DFT results

BEEF-vdW run on TiVB2 (Pmc21, #26), at p = 15 GPa finished: DOS within ~0.2 eV of EF = 0.421 states/eV per atom
DFT (PBEsol) run on HfCr3Al2C2 (P3m1, #156) finished: DOS within ~0.2 eV of EF = 0.651 states/eV per atom, isotropic shear modulus μ (Hill approximation) = 126.6 GPa, isotropic Young's modulus in the Voigt–Reuss–Hill (VRH) scheme = 307.3 GPa, elastic modulus C11 = 341.3 GPa, elastic modulus C12 = 85.38 GPa, elastic modulus C13 = 109.8 GPa
r2SCAN meta-GGA run on C40 TiSi2, uniaxially strained by +0.5% along [1-100] finished: DOS within ~0.2 eV of EF = 0.369 states/eV per atom, E(ε) − E(0) = 0.374 meV per atom, axial stress under uniaxial loading (tensile positive) = 1.606 GPa
DFT (PBEsol) run on Cu7Ag (P-6m2, #187), +1.5% (10-10) biaxial strain finished: DOS within ~0.2 eV of EF = 0.343 states/eV per atom, E(ε) − E(0) = 2.918 meV per atom, mean in-plane stress σ∥ (positive = tensile) = 2.579 GPa
r2SCAN meta-GGA run on V2InO6 (C2/m, #12), +0.75% (001) biaxial strain finished: DOS within ~0.2 eV of EF = 0.258 states/eV per atom, spin polarisation of the electronic states near the Fermi level = 100 %, highest spin moment of any atom = 0.548 Bohr magnetons, E(ε) − E(0) = 1.166 meV per atom, mean in-plane stress σ∥ (positive = tensile) = 2.306 GPa
DFT-LDA run on ordered GaTe0.5S0.5 (P4/mmm, #123) finished: DOS within ~0.2 eV of EF = 0.351 states/eV per atom, ⟨vF⟩ = 8.610 10⁵ m/s
DFT-LDA run on CsTlTaCl6 (P3m1, #156), +1.5% (0001) biaxial strain finished: DOS within ~0.2 eV of EF = 1.072 states/eV per atom
GAM run on HfRuGa2 (Cmcm, #63) finished: DOS within ~0.2 eV of EF = 0.719 states/eV per atom
r2SCAN meta-GGA run on VTa2SiC4 (R3m, #160) finished: DOS within ~0.2 eV of EF = 0.372 states/eV per atom
DFT-LDA run on Fe3CoPdMn (P3m1, #156) finished: DOS within ~0.2 eV of EF = 1.365 states/eV per atom, spin polarisation of the electronic states near the Fermi level = 5.32 %, highest spin moment of any atom = 2.270 Bohr magnetons, E_MAE (easy axis > 0) = -0.018 meV per atom, magnetocrystalline anisotropy energy per unit volume (positive values favor an easy axis) = -0.260 MJ/m³, orbital magnetic moment μL of the most magnetic species = 0.022 Bohr magnetons
r2SCAN+D3(BJ) run on TaS2 (R-3m, #166), at p = 2 GPa finished: DOS within ~0.2 eV of EF = 0.483 states/eV per atom, ⟨vF⟩ = 5.497 10⁵ m/s
LDA (VWN) run on CrRu3 (Pmmn, #59) finished: DOS within ~0.2 eV of EF = 0.987 states/eV per atom
DFT (PBEsol) run on ScNbMnFe (P42/mmc, #131), (001) plane strained biaxially by +4.5%, remaining dimensions unchanged finished: DOS within ~0.2 eV of EF = 0.950 states/eV per atom, spin polarisation of the electronic states near the Fermi level = -61.23 %, highest spin moment of any atom = 0.705 Bohr magnetons, E(ε) − E(0) = 66.66 meV per atom, mean in-plane stress σ∥ (positive = tensile) = 15.23 GPa
optB88-vdW run on Sr3Pd (P6322, #182) (remark: doubtful: the average over energy may be far from the value at the Fermi level itself, and can even change the other way) finished: DOS within ~0.2 eV of EF = 0.537 states/eV per atom
HSE06 hybrid DFT run on Rh3Co2 (Cmmm, #65) finished: DOS within ~0.2 eV of EF = 0.601 states/eV per atom, spin polarisation of the electronic states near the Fermi level = -59.65 %, highest spin moment of any atom = 2.387 Bohr magnetons
TPSS run on AlB2-type CrB2 finished: DOS within ~0.2 eV of EF = 0.671 states/eV per atom, ⟨vF⟩ = 3.113 10⁵ m/s, spin polarisation of the electronic states near the Fermi level = 45.30 %, highest spin moment of any atom = 1.399 Bohr magnetons; vs observed: ordered moment 0.5 μB (for Cr, in a cycloidal order, by neutron scattering, on a very thin sample)
DFT-LDA run on SrLaZn2Si2 (P-3m1, #164), +2.25% (0001) biaxial strain finished: DOS within ~0.2 eV of EF = 0.433 states/eV per atom
HSE12s run on FeB-type TiSi finished: DOS within ~0.2 eV of EF = 0.214 states/eV per atom
DFT (PBEsol) run on Ba3Ag3AuIn2 (Cm, #8), -1% (100) biaxial strain finished: DOS within ~0.2 eV of EF = 0.672 states/eV per atom, E(ε) − E(0) = 1.293 meV per atom, mean in-plane stress σ∥ (positive = tensile) = -0.655 GPa
r2SCAN meta-GGA run on VZr2TaSi4 (Pmmm, #47), at p = 12 GPa finished: DOS within ~0.2 eV of EF = 0.409 states/eV per atom
HSE06 hybrid DFT run on MgZnSiAl2 (I4mm), +1% uniaxial strain along [110] finished: DOS within ~0.2 eV of EF = 0.269 states/eV per atom
rev-vdW-DF2 run on ordered Hf0.5Ti0.5S0.5SeTe0.5 (Pm, #6), under +6.75% shear between [001] and [010] (remark: doubtful: the cells may differ in a second way, such as a distortion that only some of them made, so their differences needn't come from the stated change) finished: DOS within ~0.2 eV of EF = 0.181 states/eV per atom, E(ε) − E(0) = 12.86 meV per atom
SCAN run on NbIr2Al (Fm-3m, #225) finished: DOS within ~0.2 eV of EF = 1.299 states/eV per atom, ⟨vF⟩ = 2.541 10⁵ m/s
r2SCAN meta-GGA run on Sc5Bi4S (I4/mmm, #139) finished: DOS within ~0.2 eV of EF = 0.278 states/eV per atom